Computed values

[vdW-DF2] intermetallic CaMg2Pt [Cmcm]: volume = 23.7 Å³/atom
[HSE06] PbGe4SiN8 [I-4], +0.8% uniaxial strain along [001]: volume = 11.8 Å³/atom
[LDA] AgCuIn2Se2Te2 [C2]: volume = 28.1 Å³/atom
[PBEsol] Ba2SrHgO4 (barium strontium mercury oxide) [P2/m]: volume = 18.8 Å³/atom
[MACE-MPA-0 (machine-learned potential)] Lu3ScGe4 (lutetium scandium germanide) [Cm], +1% biaxial strain in the (010) plane: volume = 21.3 Å³/atom
[r2SCAN] Ba2UP2O10 [C2/m]: volume = 15.7 Å³/atom; vs measured: volume = 15.35 Å³/atom (293 K, diffraction)
[MACE-MPA-0 (machine-learned potential)] Ti5C4N [Immm], +0.75% biaxial strain in the (010) plane: volume = 10.2 Å³/atom
[PBEsol] Mg2VO3 [C2/m]: volume = 9.3 Å³/atom
[PBEsol] pseudobrookite-type Sc2TiO5: volume = 12.4 Å³/atom
[PET-OMat-S (machine-learned potential)] intermetallic Pd2Cd [C2/m]: volume = 16.8 Å³/atom
[SevenNet-0 (machine-learned potential)] CaReF6 (calcium rhenium fluoride) [R-3] (remark: doubtful): volume = 19.3 Å³/atom
[PET-OMat-S (machine-learned potential)] AgBC4N4 [P-43m], at 6 GPa: volume = 17.2 Å³/atom